Calculated properties

r2SCAN meta-GGA run on InAl3N3P in Pm, -2.25% biaxial strain in the (001) plane, other dimensions held finished: computed smallest direct gap = 0.235 eV
DFT-LDA run on Ru2Ir in I4/mmm, No. 139, on the lattice of IrPt2 finished: density of states within about 0.2 eV of the Fermi level = 1.089 states/eV per atom, mean Fermi velocity = 5.195 10⁵ m/s
DFT (PBEsol) run on TlZnInCl6 in P312 finished: formation energy = -1.1 eV/atom
r2SCAN meta-GGA run on Mn2La4Ca2ON in I4/mmm, No. 139 finished: formation energy = -0.9 eV/atom
BLYP run on Ag3Cu3Mo2 in Amm2, No. 38 finished: density of states within about 0.2 eV of the Fermi level = 0.887 states/eV per atom
r2SCAN meta-GGA run on In2Ga2PSb3 in P3m1 finished: lattice constant a = 4.361 Å, lattice constant c = 14.46 Å, density = 5.335 g/cm³, mean distance to the nearest neighbour = 2.652 Å, shortest distance from In to its first shell of neighbours = 2.563 Å, longest distance from In to its first shell of neighbours = 2.804 Å
DFT (PBEsol) run on HgCd2Se2Te in P3m1, No. 156 finished: lowest optical phonon at the zone centre (negative if imaginary) = 23.65 cm⁻¹, mean lattice thermal conductivity at 300 K = 1.782 W/(m K), lattice thermal conductivity across the c axis at 300 K = 1.888 W/(m K), lattice thermal conductivity along the c axis at 300 K = 1.569 W/(m K), mean lattice thermal conductivity at 300 K with a single isotope of each element = 1.794 W/(m K)
PET-MAD-S 1.6 (machine-learned potential) run on NaTaN2 in I-42d (remark: without LO-TO splitting) finished: highest zone-center phonon frequency = 882 cm-1
DFT (PBEsol) run on PdSe2 in Pbca, +1% uniaxial strain along [100] finished: lattice constant a = 6.133 Å, lattice constant b = 6.211 Å, lattice constant c = 6.117 Å, density = 7.536 g/cm³, mean distance to the nearest neighbour = 2.486 Å, shortest distance from Pd to its first shell of neighbours = 2.561 Å; vs experimental value: PdSe2 (orthorhombic puckered pentagonal layered, Pbca): a = 5.77, b = 5.91, c = 7.73 Å (single crystal, 300 K, Pbca setting, single-crystal X-ray diffraction, on the paper's own axes); unstrained PdSe2 (distorted pyrite-type orthorhombic, Pbca): density 6.77 g/cm³
r2SCAN meta-GGA run on ordered Mg0.25Hg0.75S0.5Te0.5 in Pm, No. 6 (remark: without LO-TO splitting) finished: highest zone-center phonon frequency = 344 cm-1
vdW-DF3-opt2 run on ordered In0.2Al0.8P in R3m, No. 160 finished: hole mass (harmonic mean over directions) = 0.362 m_e
HSE06 hybrid DFT run on Cs2SrSnCl6 in Fm-3m finished: formation energy = -1.9 eV/atom